Calculated properties

[r2SCANh] CsNbS5 [P21/c]: εs = 8.4
[Boltzmann equation in PBEsol] Sn7TiO16 [No. 71], temperature: 300: directionally averaged lattice thermal conductivity κl at 300 K from the phonon BTE with PBEsol force constants = 19.39 W/m-K, lattice thermal conductivity along the least conductive direction at 300 K (BTE, PBEsol) = 17.52 W/m-K, ratio of highest to lowest directional lattice thermal conductivity at 300 K from the Boltzmann transport equation with PBEsol = 1.18, average fractional linewidth Γ/ω at T = 300 K from the phonon BTE with PBEsol force constants = 1.16 %
[Ziman's formula (on r2SCAN's electron-phonon coupling, with PBEsol's spin-orbit correction)] Sn12Pt4Rb [No. 204]: relative increase in electron-phonon resistivity with temperature at 300 K in r²SCAN (spin-orbit correction included, if any) = 0.344 % per K
[rev-vdW-DF2] NOBr (nitrosyl bromide) [No. 14]: heat of formation = 0.01 eV per atom
[r2SCAN] In2Au4Na [No. 140]: mass per unit volume = 11.27 g cm⁻³, energy relative to competing phases = 11 meV atom⁻¹, cohesive energy = 3.09 eV per atom, N(EF) = 0.30 per eV per atom
[HSE06] AlZnSbTe [No. 160]: atomic volume = 29.2 Å³/atom
[r2SCAN] dolomite-type barium titanium borate: atomic volume = 12.0 Å³/atom [observed: volume = 11.92 Å³/atom (diffraction)]
[HSE06] SnCa6O8 [No. 225]: calculated min. direct gap = 4.92 eV, calculated electronic band gap Eg with SOC included = 4.91 eV
[r2SCAN] Ca3SnF2 [Pnma], (130) surface (remark: perhaps lowered by a distortion): E_surf = 0.76 J/m2
[r2SCAN] CuZr4P [No. 124], (111) surface: E_surf = 1.86 J/m2
[r2SCAN+U] Ni5O8 [No. 166]: rigidity modulus = 75 GPa, Young modulus = 189 GPa
[r2SCAN] Ta2ScO6 [No. 150]: atomic volume = 11.5 Å³/atom
[PBEsol] Zr5CuIn3 [P63/mcm]: rigidity modulus = 47 GPa, Young modulus = 124 GPa
[DD-r2SCANH with spin-orbit coupling] chalcopyrite copper indium telluride: calculated band gap Eg = 0.72 eV [observed: band gap = 1.01 eV (chalcopyrite)]
[Boltzmann equation in the hybrid HSE06] VNbO5 [No. 62]: mean relative phonon linewidth at 300 K (BTE, HSE06) = 12.75 %
[r2SCAN] delafossite CuAlO2 [R-3m]: mass per unit volume = 5.12 g cm⁻³, energy relative to competing phases = -25 meV atom⁻¹ [observed: density = 5.104 g/cm³ (rhombohedral, X-ray)]